First-principles data

When a sheet of α-GeSe (Pnma) (3 layers) is calculated with PBEsol, the calculated band gap is 0.86 eV. Experiment gives GeSe (Pnma) a band gap of 1.26 eV (nanostructure, 4 layers, diffuse reflectance).
When monoclinic Sc3Al2N5 (C2/m) is calculated with optB88-vdW, the calculated band gap is 0.54 eV.
When monoclinic HfSSe (P21/m) is calculated with HSE06@PBE, the calculated band gap is 1.53 eV.
When the (11-20) face of rhombohedral NaTaN2 (R-3m) (film thickness 6.2 Å) is calculated with r²SCAN, the calculated band gap is 1.87 eV.
When tetragonal PtSe (P42/m) is calculated with HSE06, the calculated band gap is 0.96 eV.
We ran PW91 on the (10-11) surface of T2-MgAl2C2 (P-3m1) (7.9 Å film) and found that its calculated band gap is 1.58 eV.
When a 2D sheet of monoclinic Hf2TiS6 (C2/m) (thickness of 2 layers) is calculated with r²SCAN, the calculated band gap is 0.76 eV.
When Li2Zn2AsP (P-4m2) is calculated with PBEsol, the calculated band gap is 0.84 eV.
When the (11-20) face of trigonal LuYO3 (P3m1) (film thickness 7.2 Å) is calculated with HSE06@PBE, the calculated band gap is 4.34 eV.
When the (110) face of c-boron nitride (film thickness 10.3 Å) is calculated with PBE, the calculated band gap is 2.49 eV. In experiments on bulk BN (cubic, F-43m), the band gap is 6.4 eV.
When the (100) face of tetragonal CsRb (P4/mmm) (film thickness 13.9 Å) is calculated with PBE, the calculated band gap is 0.00 eV.
When orthorhombic MoO3 (molybdenum(VI) oxide) (Cmcm) is calculated with HSE06@PBE, the calculated band gap is 3.01 eV. Experimentally, MoO3 (orthorhombic alpha-MoO3, Pnma) has a band gap of 3.2 eV.
We ran HSE06@PBE on monoclinic SiGe (P21) and found that its calculated band gap is 1.37 eV. When Si0.5Ge0.5 (alloy, amorphous) is measured, the optical gap is 1.45 eV (film, hydrogenated a-Si,Ge:H, about 50 at.% Ge, glow discharge, Tauc plot).
When the (001) face of cubic SnS2 (tin(IV) sulfide) (Fd-3m) (film thickness 10.4 Å) is calculated with HSE06@PBE, the calculated band gap is 1.82 eV. Measurements on SnS2 (P-3m1) find a band gap of 2.1 eV (n-type).
We ran LDA on a (0001)-oriented film of Co (cobalt) (thickness ≈ 10 Å, Ni substituted for the outermost Co) and found that its calculated band gap is 0.00 eV.
We ran PBEsol on the (010) face of orthorhombic SnGe (Imm2) (H-passivated thin film, t = 21.5 Å) and found that its calculated band gap is 0.00 eV.
We ran HSE06@PBE on the (11-20) face of rhombohedral KO3Br (R3m) (film thickness 9.1 Å) and found that its calculated band gap is 5.78 eV.
When the (100) face of tetragonal SrCdSbF (P4/nmm) (film thickness 4.4 Å) is calculated with HSE06@PBE, the calculated band gap is 0.89 eV.
When orthorhombic WMoSSe3 (Pmn21) is calculated with PBE+D3(BJ), the calculated band gap is 0.78 eV.
We ran HSE06@PBE on a (11-20)-oriented film of InN (indium(III) nitride) (approximately 7 Å thick) and found that its calculated band gap is 1.06 eV.
When the (110) surface of zinc-blende CdSe (F-43m) (12.9 Å film) is calculated with PBEsol, the calculated band gap is 1.12 eV. In the lab, bulk CdSe (sphalerite, F-43m) shows a band gap of 1.7 eV (300 K, direct).
We ran PBE+D3 on the (0001) face of rhombohedral GaP (gallium(III) phosphide) (R-3m) (film thickness 12.9 Å) and found that its calculated band gap is 0.00 eV. When bulk GaP (F-43m) is measured, the band gap is 2.26 eV (approximate).
When the (010) face of monoclinic IrTe2 (iridium ditelluride) (C2/m) (film thickness 8.0 Å) is calculated with PBEsol, the calculated band gap is 0.00 eV. In experiments on bulk IrTe2 (C2/m), the band gap is 0 eV (a metal, no gap).
When the (110) surface of NbN (I41md) (7.2 Å film) is calculated with HSE06@PBE, the calculated band gap is 0.45 eV. Experiment gives bulk NbN (Fm-3m) a band gap of 0 eV (a metal, no gap).
We ran HSE06@PBE on a sheet of GaSe (P-6m2) (1 layer) and found that its calculated band gap is 2.85 eV. In the lab, GaSe (monolayer, P-6m2) shows a band gap of 3.5 eV (monolayer, film, scanning tunnelling spectroscopy).
When orthorhombic AlIn2GaAs2P2 (Cmm2) is calculated with HSE06, the calculated band gap is 1.53 eV.
We ran GLLB-SC on the (001) face of rock-salt calcium selenide (film thickness 8.8 Å) and found that its calculated band gap is 4.51 eV. When bulk CaSe (NaCl type, Fm-3m) is measured, the band gap is 3.85 eV (single crystal, 2 K, indirect, X conduction band to Gamma valence band).
When tetragonal Ba2HfZrO6 (P4/mmm) is calculated with PBE, the calculated band gap is 3.38 eV.
When the (100) face of monoclinic GeSi4 (C2/m) (H-passivated thin film, t = 11.3 Å) is calculated with HSE06@PBE, the calculated band gap is 1.77 eV. Experimentally, Si0.8Ge0.2 (alloy, amorphous) has an optical gap of 1.62 eV (film, hydrogenated (a-Si1-xGex:H), glow discharge).
We ran HSE06 on the (10-10) surface of Na2ThF6 (P-62m) (10.4 Å film) and found that its calculated band gap is 8.56 eV.
When the (11-20) surface of KYF4 (R-3m) (4.0 Å film) is calculated with HSE06@PBE, the calculated band gap is 8.61 eV.
When tetragonal ZnSe (zinc(II) selenide) (P42/mnm) is calculated with RPBE, the calculated band gap is 1.45 eV. Experimentally, ZnSe (zincblende, F-43m) has a band gap of 2.82 eV (direct).